First-principles data

Cs2PbF2Br4 in I4/mmm, on the lattice of Cs2PbF2Cl4 by r2SCAN meta-GGA => electron band mass 0.37 m_0
CmS$_2$ in P2$_1$/m by HISS => magnetic moment 0.0 μB/atom
CaB$_6$ in Pm$\bar{3}$m by DFT (PBEsol) => arithmetic mean of the Voigt and Reuss shear moduli 83.93 GPa, polycrystalline Young's modulus (Hill) 212.8 GPa, C$_{11}$ 440.4 GPa, C$_{12}$ 8.66 GPa, C$_{44}$ 39.05 GPa, isotropic Poisson ratio (VRH) 0.268 [experiment: Young's modulus = 451 GPa (298 K)]
ErAlB2O6 in R-3 by HSE06 hybrid DFT (remark: doubtful) => directional harmonic mean hole mass ⟨1/m$_h$*⟩⁻¹ 2.139 m_0
Ga7As3Bi4 in R3m by PET-OMAD-S (machine-learned potential) (remark: without LO-TO splitting) => highest optical phonon frequency at Γ 245 cm^-1
Zr$_4$Pd$_4$In$_2$BiSb in I$\bar{4}$, +0.5% biaxial strain parallel to (001) by HSE06 hybrid DFT => calculated E$_{gap}$ 0.6 eV
Sb$_8$Te$_3$ in R$\bar{3}$m by optPBE-vdW => volume 33 A^3/atom
BaSe$_2$O in P$\bar{4}$2$_1$m by DFT (PBEsol) => D(E) averaged from about 0.2 eV below to about 0.2 eV above E$_F$ 0.368 states/eV per atom
Sc$_4$ZrS in C2/c by MACE-MPA-0 (machine-learned potential) (remark: without LO-TO splitting) => highest optical phonon frequency at Γ 375 cm^-1
CuAlS$_2$ in P4$_2$/m by HSE06 hybrid DFT (remark: doubtful: the cell may not be fully relaxed) => volume 26 A^3/atom [experiment: CuAlS2 (I-42d): volume = 18.57 Å³/atom (diffraction)]
Au$_6$InSb in I4/mmm by WC => incompressibility 136 GPa
Rb2I3BrF2 in Amm2, Amm2 order with 0% unlike pairs by optB88-vdW (remark: doubtful: it includes the strain energy of another functional's geometry) => energy relative to the ordered I4mm structure 17.68 meV atom⁻¹
ordered Hf$_{0.75}$Zr$_{0.25}$O$_2$ in Cc by r2SCAN meta-GGA => volume 10 A^3/atom
cubic perovskite SrSiO$_3$, (001)-plane biaxial strain: -1.5%, cell clamped out of plane by DFT (PBEsol) (remark: doubtful) => directional harmonic mean hole mass ⟨1/m$_h$*⟩⁻¹ 0.870 m_0
Cu4In3Bi in C2/m by DFT (PBEsol) => formation energy per atom 0.1 eV per atom
Pd$_2$PtNiSi$_4$ in Amm2 by DFT (PBEsol) => D(E) averaged from about 0.2 eV below to about 0.2 eV above E$_F$ 0.256 states/eV per atom
In$_4$GeSb$_2$Te in I$\bar{4}$2m by LAK (remark: doubtful: it includes the strain energy of another functional's geometry) => formation energy per atom -0.3 eV per atom
ordered Mg$_3$Ga$_{0.5}$Al$_{0.5}$ in P4/mmm by SevenNet-l3i5 (machine-learned potential) => lowest zone-center optical phonon frequency (negative if imaginary) 78.01 cm^-1
rutile MoO2 in P42/mnm, +1.5% biaxial strain in the (110) plane by DFT-LDA (remark: doubtful: the run may have ended in a false, metastable or unconverged electronic or spin state) => D(E) averaged from about 0.2 eV below to about 0.2 eV above E$_F$ 1.375 states/eV per atom
Fe$_2$N in P$\bar{3}$m1 by DFT (PBEsol) => volume 9 A^3/atom [experiment: Fe2N (P-31m): volume = 9.75 Å³/atom (diffraction)]
Sr$_2$Sc$_2$Se$_5$ in Ima2 by r2SCAN meta-GGA => crystal density 4.164 g/cc, mean nearest-neighbour (NN) spacing 2.689 Å, lattice constant a 19.18 Å, unit-cell edge length b 7.608 Å, c-axis length 7.216 Å, mean first-shell distance at the Sc site 2.642 Å
Mg3MnO4 in Pmmm by PET-OMat-S (machine-learned potential) => incompressibility 145 GPa
Ba$_2$MnNiAs$_2$N in P1, moments aligned in the same direction by r2SCAN meta-GGA => magnetic moment 0.3 μB/atom
TaCu2Al5 in I4/mmm, at 6 GPa by HSE06 hybrid DFT => calculated E$_{gap}$ 0.0 eV
GeSi4C2 in R3m, +0.5% biaxial strain in the (0001) plane by DFT (PBEsol) => D(E) averaged from about 0.4 eV below to about 0.4 eV above E$_F$ 0.204 states/eV per atom, strain-induced change in total energy 0.174 meV atom⁻¹, average in-plane stress (tensile positive) 0.583 GPa
RbPrSe2 in R-3m, at 2 GPa by LDA (VWN) => calculated E$_{gap}$ 0.0 eV
AgBi$_2$F$_8$ in C2/m by PET-MAD-S 1.6 (machine-learned potential) => formation energy per atom -2.2 eV per atom
V$_5$W$_3$Pd$_4$ in Imm2 by r2SCAN meta-GGA => relative energy vs. the I4mm ordering with 50% heteroatomic pairs -86.81 meV atom⁻¹
CrSnS$_2$ in R$\bar{3}$m, 120° spiral spin structure by DFT (PBEsol) => mean nearest-neighbour (NN) spacing 2.446 Å
BaCdZnBi2 in Cmc21 by optB88-vdW => D(E) averaged from about 0.2 eV below to about 0.2 eV above E$_F$ 0.263 states/eV per atom
ZnIn$_2$Se$_4$ in R3m by SevenNet-0+D3(BJ) (machine-learned potential) => arithmetic mean of the Voigt and Reuss shear moduli 8.97 GPa, polycrystalline Young's modulus (Hill) 24.97 GPa, C$_{11}$ 61.07 GPa, C$_{12}$ 34.90 GPa, C$_{13}$ 24.29 GPa, C$_{33}$ 58.57 GPa
CTl4Cl6O in R3m by DFT-LDA => calculated E$_{gap}$ 0.9 eV